{"compound": "Pb2Ti2P3F3", "space_group": "Pmmm", "system": "-4.5% biaxial strain in (001), no Poisson relaxation", "method": "DFT-PBEsol", "density of electronic states g(E) within roughly 0.2 eV on either side of the Fermi level [states/eV per atom]": 0.374, "ΔE vs. the undeformed cell [meV/atom]": 55.57, "average in-plane stress (tensile positive) [GPa]": -12.15}
{"compound": "C15 TaV2", "space_group": "Fd-3m", "method": "DFT-PBE", "enthalpy of formation [eV atom⁻¹]": -0.11}
{"compound": "NaLiTa2O6", "space_group": "R32", "system": "uniaxially strained by +4.5% along [1-100]", "method": "HSE06@PBE", "computed E_g [eV]": 4.61}
{"compound": "AuAg3Sn4", "space_group": "P2/m", "method": "PET-OMAD-S (machine-learned potential)", "softest optical mode frequency at q = 0 (negative if unstable) [cm-1]": 25.56}
{"compound": "GaAl4Sb5", "space_group": "Imm2", "system": "+1.5% biaxial strain in the (100) plane, other dimensions held", "method": "DFT-PBEsol", "ΔE vs. the undeformed cell [meV/atom]": 5.036, "average in-plane stress (tensile positive) [GPa]": 1.814}
{"compound": "Cu3Ag3Sn2", "space_group": "Pmm2", "method": "MACE-MPA-0 (machine-learned potential)", "softest optical mode frequency at q = 0 (negative if unstable) [cm-1]": 57.87}
{"compound": "WMoSe4", "space_group": "P-6m2", "method": "DFT-PBE", "remark": "doubtful: it includes the strain energy of another functional's geometry", "enthalpy of formation [eV atom⁻¹]": -0.61}
{"compound": "ordered In0.5Al1.5O3", "space_group": "Cm", "system": "keeping the InGa3O6 lattice", "method": "DFT-PBEsol", "computed E_g [eV]": 2.69}
{"compound": "Ta2Nb2AsP3", "space_group": "Pmm2", "method": "DFT-r2SCAN", "distance from tantalum to the furthest atom in its first coordination sphere [Å]": 2.610}
{"compound": "nickel disilicide", "space_group": "Fm-3m", "method": "DFT-PBEsol", "lattice constant a [Å]": 5.391, "ρ_calc [g/cm³]": 4.870, "average nearest-neighbor distance ⟨d_NN⟩ [Å]": 2.334, "minimum first-shell distance around Ni [Å]": 2.334, "distance from nickel to the furthest atom in its first coordination sphere [Å]": 2.334, "lab value": "a = 5.406 Å (cubic Fm-3m, diffraction), density = 4.93 g/cm³"}
{"compound": "NbTa3", "space_group": "P2/m", "system": "on the lattice of NbMo3", "method": "DFT (LDA)", "density of electronic states g(E) within roughly 0.2 eV on either side of the Fermi level [states/eV per atom]": 1.212, "mean magnitude of the group velocity on the Fermi surface [10⁵ m/s]": 4.916}
{"compound": "BAl3Sb4", "space_group": "P-4m2", "method": "DFT (LDA)", "elastic stiffness coefficient c33 [GPa]": 106.9, "elastic stiffness coefficient c44 [GPa]": 41.13}
{"compound": "YPdSn", "space_group": "F-43m", "method": "DFT (LDA)", "computed E_g [eV]": 0.00}
{"compound": "cubic CsO4Cl", "system": "uniaxially strained by -0.5% along [110]", "method": "DFT-PBE", "average electron effective mass [m₀]": 0.57}
{"compound": "tetragonal yttrium dicarbide", "system": "(100) plane strained biaxially by +3%", "method": "rSCAN", "density of electronic states g(E) within roughly 0.2 eV on either side of the Fermi level [states/eV per atom]": 0.266, "mean magnitude of the group velocity on the Fermi surface [10⁵ m/s]": 8.913}
{"compound": "α-silicon nitride", "method": "GFN1-xTB (tight binding)", "average electron effective mass [m₀]": 0.85, "lab value": "Si3N4 (amorphous): electron mass = 0.5 m_e (film, approximate value)"}
{"compound": "MgZn2O3", "space_group": "P6_3mc", "method": "rigid-ion Morse (force field)", "volume per atom [Å³ per atom]": 11.8}
{"compound": "Mn6IrNiN2", "space_group": "P4/mmm", "system": "at 5 GPa", "method": "DFT (LDA)", "volume strain ε_V [%]": -1.424}
{"compound": "ordered InSe0.5S0.5", "space_group": "R3m", "method": "PBE+D3(BJ)", "volume per atom [Å³ per atom]": 27.8}
{"compound": "4H-silicon carbide", "system": "-4.5% biaxial strain in (0001), no Poisson relaxation", "method": "GFN1-xTB (tight binding)", "ΔE vs. the undeformed cell [meV/atom]": 82.09, "average in-plane stress (tensile positive) [GPa]": -28.36}
{"compound": "LiScZn4Ge4", "space_group": "P4mm", "method": "DFT-PBEsol", "computed E_g [eV]": 0.00}
{"compound": "rutile germania", "method": "MACE-MPA-0 (machine-learned potential)", "remark": "without LO-TO splitting", "highest optical phonon frequency at Γ [cm-1]": 775, "lab value": "highest zone-centre phonon = 873 cm⁻¹ (rutile-type, 300 K, micro-Raman spectroscopy)"}
{"compound": "Mo2SSe3", "space_group": "P-3m1", "system": "+0.75% biaxial strain in the (0001) plane", "method": "GFN1-xTB (tight binding)", "remark": "doubtful: it relaxed to a cell whose proportions differ from the given one's by over 8%", "average electron effective mass [m₀]": 0.98}
{"compound": "CuTiN2", "space_group": "P6_3/mmc", "method": "DFT-PBE", "density of electronic states g(E) within roughly 0.2 eV on either side of the Fermi level [states/eV per atom]": 0.718}
{"compound": "Tl6SiGeF14", "space_group": "Cmmm", "system": "at 6 GPa", "method": "DFT-r2SCAN", "volume per atom [Å³ per atom]": 14.9}
{"compound": "AuB3As3", "space_group": "Pm", "method": "DFT-PBE", "computed E_g [eV]": 0.00}
{"compound": "SnSi2Ge3", "space_group": "Imm2", "method": "MACE-MPA-0 (machine-learned potential)", "softest optical mode frequency at q = 0 (negative if unstable) [cm-1]": 75.78}
{"compound": "Ti7IrSi8", "space_group": "Pm", "method": "DFT-PBEsol", "minimum first-shell distance around Ti [Å]": 2.501, "distance from titanium to the furthest atom in its first coordination sphere [Å]": 2.730}
{"compound": "cesium azide", "space_group": "P4/mmm", "method": "PET-OMAD-S (machine-learned potential)", "elastic stiffness coefficient c11 [GPa]": 25.76, "elastic stiffness coefficient c12 [GPa]": 10.23, "elastic stiffness coefficient c13 [GPa]": 12.05, "elastic stiffness coefficient c33 [GPa]": 48.77, "elastic stiffness coefficient c44 [GPa]": 0.16}
{"compound": "Cd2HfSnO6", "space_group": "C2/m", "method": "DFT (LDA)", "S-wave velocity of the polycrystalline material [km/s]": 2.647, "Debye characteristic temperature from elastic data [K]": 387.5}
{"compound": "V3S2", "space_group": "R32", "method": "PET-OMat-S (machine-learned potential)", "bulk modulus B [GPa]": 136}
{"compound": "alpha-molybdenum disilicide", "space_group": "I4/mmm", "method": "DFT-PBE", "density of electronic states g(E) within roughly 0.2 eV on either side of the Fermi level [states/eV per atom]": 0.088, "total-energy difference E − E_P6222 [meV/atom]": -25.83}